Simulation summary

According to r²SCAN+DMFT at 600 K with a fixed double counting, VW₃ in #225 has a magnetic-ion character at the poorer band edge in DMFT, set to 0 if gapless or if a wide band determines the gap of 0.00 %.

At the r²SCAN+U level, Gd2Ni(SO4)2(TeO3)2 in P-1 shows a ΔHf of -2.12 eV atom⁻¹.

According to r2SCAN, crednerite CuMnO₂ has an average volume per atom of 11.4 A^3/atom. Measurements on it find a volume of 11.38 Å³/atom (diffraction).

At the r²SCAN+U level, MgNi4O5(O2)2 in P2/c shows a ΔHf of -0.93 eV atom⁻¹.

According to vdW-DF-cx, InAsTe₃ in #11 has an average volume per atom of 29.1 A^3/atom.

At the HSE06 level, YAB (yttrium aluminium borate) shows a calculated energy band gap of 7.37 eV. As measured, it has an optical gap of 7.29 eV (vacuum-ultraviolet transmission cutoff).

According to the RPA on formation and cohesion (on r²SCAN's orbitals), lithium scandium tetrafluoride in #60 has an ACFDT-RPA formation energy of -3.83 eV atom⁻¹ and a cohesive energy in the random-phase approximation of 5.21 eV atom⁻¹.

According to r2SCAN, CuPt-ordered Ga₀.₅Al₀.₅As has a total magnetic moment per atom of 0.00 Bohr magnetons per atom.

According to AFQMC on cohesion (against r²SCAN), Li2Cd2O3 in R-3m has a ΔE_coh (AFQMC − DFT) of 0.01 eV atom⁻¹.

According to r2SCAN, L12 ZrRh₃ has a ρ of 10.94 g/cc, an energy relative to the most stable decomposition products of -113 meV/atom, an atomisation energy per atom of 6.22 eV atom⁻¹ and an electronic DOS g(EF) of 0.81 per eV per atom.

According to r2SCAN, KGaH4 in Pnma has a bulk modulus B0 of 13 GPa.

According to r²SCAN+U, V₃MoO₆ in #148 has a ρ of 5.39 g/cc and an energy relative to the most stable decomposition products of 8 meV/atom.

According to HSE06, Nb₃VO₈ in #8 has a calculated direct band gap of 0.62 eV, a ρ of 4.73 g/cc and an energy relative to the most stable decomposition products of 51 meV/atom.

At the r2SCAN level, cryolite-type sodium yttrium chloride shows a bulk modulus B0 of 22 GPa.

According to r2SCAN, CuGa₃P₂Se₂ in #115 has a bulk modulus B0 of 78 GPa.

At the r²SCAN+rVV10 level, the Rb₂In₂As₂O (0001) surface in #194 (remark: may be polar) shows a surface formation energy of 0.88 J/m².